formula; symmetry; system; functional; remark; result; experimental value
Ga3As2P(100) slab; I-4m2; 4.0-Å-thick slab; PBE0@PBE; -; computed smallest direct gap 3.077 eV; -
LiFeAs(100) slab; P4/nmm; 5.7-Å-thick slab; r2SCAN; doubtful: it includes the strain energy of another functional's geometry; surface energy 0.88 J/m2; -
TaW2Mo3(010) slab; Cmm2; 6.7-Å-thick slab; PBEsol; -; surface energy 3.26 J/m2; -
marcasite-type RuSb2; Pnnm; (010) surface, 10.0 Å film; PET-MAD-S 1.6 (machine-learned potential); -; surface energy 1.25 J/m2; -
hawleyite (CdS); -; -; LDA; -; volume 24.4 Å³/atom; volume = 24.81 Å³/atom (diffraction)
MnPtSb; F-43m; V_Pt (q = 0), simulation box of 24 atoms; WC; -; "density of states within about 0.4 eV of the Fermi level 0.343 states/eV per atom; spin polarisation near the Fermi level 49.40 %; net spin moment of the cell 32.63 μB; largest spin moment on one atom 4.023 μB"; -
B2 KCl(110) slab; Pm-3m; 13.6-Å-thick slab; HSE06@PBE; -; computed band gap 5.47 eV; bulk KCl (phase not stated): band gap = 8.69 eV (single crystal, 78 K, at zone centre, hydrogenic extrapolation of exciton lines, exciton series limit)
TiTaNbC3; P2/m; V_Ti (q = 0), 24-atom supercell, referenced to the pure elements; PBE; -; formation energy 5.96 eV; -
ScSb3SeTe5; -; freestanding sheet; HSE06; doubtful; ionization energy 5.11 eV; -
GeSiO4; P21/c; (010) surface, 6.6 Å film; PBE; -; surface energy 0.82 J/m2; -
SnGeS2; Cm; -; HSE03; -; computed smallest direct gap 0.360 eV; -
Li2Si; R-3m; -; PW91; -; density of states within about 0.4 eV of the Fermi level 0.191 states/eV per atom; -
CsRbPtCl6; F-43m; -; r2SCAN; doubtful: it includes the strain energy of another functional's geometry; formation energy -1.50 eV/atom; -
GaS; R-3m; sheet, 2 layers; PET-MAD-S 1.6+D3(BJ) (machine-learned potential); -; cleavage energy 0.34 J/m2; -
CdZnS2(11-20) slab; R3m; 4.0-Å-thick slab; HSE06@PBE; -; computed smallest direct gap 3.399 eV; -
Si2CGe; P63mc; V_Si (q = 0) (4-fold site), 32-atom supercell, referenced to the pure elements; PBE; doubtful; formation energy -0.38 eV; -